Sn2OF5 (C2/m) by r²SCAN (remark: without LO-TO splitting) → ω_max(Γ) 735 1/cm
MnPtGeO6 (P-31c) by r²SCAN+U (remark: without LO-TO splitting) → ω_max(Γ) 690 1/cm
BaLa4Cu4FeO13 (#83) by r²SCAN+U (remark: without LO-TO splitting) → ω_max(Γ) 666 1/cm
lithium pyrosilicate (Li6Si2O7) (#113) by r²SCAN (remark: without LO-TO splitting) → ω_max(Γ) 1065 1/cm
HfH2Te (R3m) by r²SCAN (remark: without LO-TO splitting) → ω_max(Γ) 1270 1/cm
Li2U3V2O15 (I41/amd) by r²SCAN (remark: has imaginary modes; without LO-TO splitting) → ω_max(Γ) 935 1/cm
MnAl2Te4 (#82) by r²SCAN+rVV10 (remark: without LO-TO splitting) → ω_max(Γ) 325 1/cm
BaGa2Ge2O8 (#15) by r²SCAN (remark: without LO-TO splitting) → ω_max(Γ) 922 1/cm
monoclinic As2Se3 (P21/c) by r²SCAN+rVV10 (remark: without LO-TO splitting) → ω_max(Γ) 282 1/cm
BaVOF5 (#57) by r²SCAN (remark: without LO-TO splitting) → ω_max(Γ) 1067 1/cm
La3YZr4O14 (#166) by r²SCAN (remark: has imaginary modes; without LO-TO splitting) → ω_max(Γ) 748 1/cm
Ac3O4I (#123) by r²SCAN (remark: without LO-TO splitting) → ω_max(Γ) 490 1/cm
Mn3O2F4 (P42/mnm) by r²SCAN+U (remark: without LO-TO splitting) → ω_max(Γ) 680 1/cm
α-sodium aluminate by r²SCAN (remark: without LO-TO splitting) → ω_max(Γ) 682 1/cm
GdInO3 (P63cm) by GGA-PBEsol (remark: without LO-TO splitting) → ω_max(Γ) 615 1/cm; vs experiment: highest zone-centre phonon 607 cm⁻¹ (powder, Raman scattering)
In2SnTeO8 (#65) by r²SCAN (remark: without LO-TO splitting) → ω_max(Γ) 759 1/cm